Q: What does GGA-PBEsol give for orthorhombic YRuSn<sub>2</sub>(001) surface in No. 63 (film thickness 7.4 Å)?
A: The work function Φ is 4.07 eV.

Task: estimate the GGA-PBEsol result for the (100) surface of Mo2Co3Si4 in Imm2 (7.7 Å film).
Answer: work function Φ 4.74 eV

Task: estimate the r²SCAN result for the (100) surface of BaMgSnAs2 in Cmc21 (9.1 Å film).
Answer: electron affinity 2.55 eV

Q: What does HSE06 give for Sn incorporated on the Al sublattice in tetragonal Pd<sub>2</sub>Au<sub>2</sub>Al in No. 139 (site fraction 1/5)?
A: The D(E) averaged from about 0.4 eV below to about 0.4 eV above E<sub>F</sub> is 0.262 states/eV per atom.

Q: What does PBEsol+DMFT give for a neutral Ti-on-Sc antisite in ScTiMn4 in F-43m (24-atom cell)?
A: The maximum long-time d-shell magnetic moment in the paramagnetic phase is 0.840 Bohr magnetons and the highest instantaneous on-site magnetic moment of the d electrons is 2.232 Bohr magnetons.

Q: What does GGA-PBEsol give for tetragonal Cu<sub>3</sub>In(100) surface in No. 139 (film thickness 5.7 Å) (remark: doubtful)?
A: The D(E) averaged from about 0.2 eV below to about 0.2 eV above E<sub>F</sub> is 0.368 states/eV per atom.

Task: estimate the HSE12s result for Sb incorporated on the B sublattice in chalcopyrite CuBS<sub>2</sub> (site fraction 1/8).
Answer: theoretical largest spacing between adjacent energy levels near the Fermi level 1.481 eV and theoretical electronic gap between occupied and empty levels 1.481 eV
In the lab, CuBS2 (I-42d) shows an optical gap of 3.61 eV (at an unstated temperature, by diffuse reflectance, on a powder).

Task: estimate the r²SCAN result for the (110) surface of TiAuAl in F-43m (12.8 Å film).
Answer: work function Φ 4.18 eV

Q: What does GGA-PBEsol give for tetragonal Pd<sub>5</sub>AuCu<sub>2</sub> in No. 139?
A: The enthalpy of formation is -0.06 eV/atom.

Q: What does r²SCAN give for Si incorporated on the Ga sublattice in monoclinic Nb<sub>5</sub>GaSb<sub>2</sub> in No. 15 (site fraction 1/4)?
A: The D(E) averaged from about 0.4 eV below to about 0.4 eV above E<sub>F</sub> is 0.544 states/eV per atom.

Task: estimate the EAM (force field) result for tetragonal TaPd<sub>2</sub>Cu in No. 123.
Answer: V/N 15.1 A^3/atom

Task: estimate the HSE03 result for Pb substituting for Pt in CaPt2O4 in P42/mmc (1 in 8).
Answer: D(E) averaged from about 0.4 eV below to about 0.4 eV above E<sub>F</sub> 0.505 states/eV per atom

Q: What does r²SCAN give for BaAu2SiSe4 in I222?
A: The theoretical largest spacing between adjacent energy levels near the Fermi level is 1.142 eV and the theoretical electronic gap between occupied and empty levels is 1.142 eV.

Q: What does r2SCAN+rVV10 give for tetragonal NaLiTe(100) surface in No. 129 (film thickness 11.2 Å)?
A: The electron affinity is 2.47 eV.

Task: estimate the HSE06 result for orthorhombic ScPtGa(010) surface in No. 62 (film thickness 8.7 Å).
Answer: D(E) averaged from about 0.2 eV below to about 0.2 eV above E<sub>F</sub> 0.396 states/eV per atom

Task: estimate the LDA result for the (100) surface of Li2SrAsH in Cmcm (6.3 Å film) (remark: doubtful: it includes the strain energy of another functional's geometry).
Answer: surface energy 0.80 J/m2

Q: What does r2SCAN+SOC give for a neutral Zn-on-Y antisite in YRhZn in P31m (27-atom cell, from the pure elements) (remark: doubtful: it includes the strain energy of another functional's geometry)?
A: The ΔE<sub>f</sub> is 1.90 eV.

Q: What does GGA-PBEsol give for Fe incorporated on the Co sublattice (site 2 of 2) in orthorhombic RhCo<sub>2</sub>Ni<sub>3</sub>Al<sub>6</sub> in No. 38 (site fraction 1/4)?
A: The substitution energy E<sub>sub</sub> is 0.28 eV.

Task: estimate the rVV10 result for Al substituting for Sn (site 2 of 2) in Sn2BiTaO6 in R3 (1 in 8).
Answer: substitution energy E<sub>sub</sub> -0.96 eV

Q: What does r²SCAN give for orthorhombic Ba<sub>5</sub>SrZrO<sub>8</sub> in No. 71?
A: The mean nearest-neighbour (NN) distance of barium for a coordination number of 6 is 2.714 angstrom.

Task: estimate the r²SCAN result for triclinic HgGa<sub>2</sub>Te<sub>2</sub>Se<sub>2</sub> in No. 1.
Answer: lattice constant a 5.980 angstrom, b-axis lattice constant 6.054 angstrom, lattice parameter c 7.021 angstrom, calculated density 6.058 g/cm3, average distance from each atom to its closest neighbor 2.531 angstrom and mean nearest-neighbour (NN) distance of gallium for a coordination number of 4 2.536 angstrom

Task: estimate the GGA-PBEsol result for In incorporated on the Sn sublattice (site 3 of 4) in monoclinic La<sub>3</sub>Ru<sub>2</sub>Sn<sub>7</sub> in No. 10 (site fraction 1/14).
Answer: substitution energy E<sub>sub</sub> 0.45 eV

Q: What does GGA-PBEsol give for rhombohedral SnGe<sub>5</sub>Si<sub>8</sub> in No. 160?
A: The D(E) averaged from about 0.4 eV below to about 0.4 eV above E<sub>F</sub> is 0.107 states/eV per atom.

Q: What does LDA give for the (010) surface of MnRh6Al5 in Cmmm (6.3 Å film)?
A: The total magnetic moment per atom is 0.34 μB/atom.